Simulation summary

ThP2S6 (P42/m) | HSE06 | calculated band gap 3.50 eV
V4O3F9 (P1) | HSE06 | calculated band gap 2.46 eV
SrI2·6H2O (P321) | r²SCAN+rVV10 | calculated band gap 3.82 eV
Cs2NaTl3Cl6 (C2/m) | HSE06 | calculated band gap 4.33 eV
sanguite (KCuCl3) (P21/c) | HSE06 | calculated band gap 2.93 eV
Ba2MnSnTe5 (Cmc21) | HSE06 | calculated band gap 0.34 eV
IrGa5 (I4/mcm) | r²SCAN | calculated band gap 0.00 eV
ScZrTe3 (C2/m) | r²SCAN+rVV10 | calculated band gap 0.00 eV
Cs2PbCe2Se6 (C2/m) | r²SCAN+rVV10 | calculated band gap 0.94 eV
Sr3Cu2Sc2O5Se2 (I4/mmm) | HSE06 | calculated band gap 2.75 eV [experimental value: band gap 2.9 eV]
CsHgBr (Fmmm) | HSE06 | calculated band gap 1.14 eV
LaCuGe (P63/mmc) | r²SCAN | calculated band gap 0.00 eV
monoclinic wolframite-type CuWO4 (P2/c) | HSE06 | calculated band gap 3.37 eV [experimental value: CuWO4 (P-1): band gap 2.25 eV]
SiS2 (I212121) | HSE06 | calculated band gap 3.52 eV
Li2Cu2NpS4 (C2/m) | HSE06 | calculated band gap 1.70 eV
Na4Mn2(P2O7)F6 (P2/c) | HSE06 | calculated band gap 3.35 eV
Sc4Ni3Pd (R-3m) | r²SCAN | calculated band gap 0.00 eV
NaCoHfS3 (P21/m) | HSE06 | calculated band gap 1.01 eV
Sr2RhIrSn4 (Amm2) | r²SCAN | calculated band gap 0.00 eV
Pt2Cu2Zn7 (Imm2) | r²SCAN | calculated band gap 0.00 eV
Na2BaSr2Sn2 (R-3m) | HSE06 | calculated band gap 0.63 eV
Y2O2Se (P63/mmc) | HSE06 | calculated band gap 3.09 eV
NbNiRh2 (P4/mmm) | r²SCAN | calculated band gap 0.00 eV
AuGe2SiP4 (Fmm2) | r²SCAN | calculated band gap 0.00 eV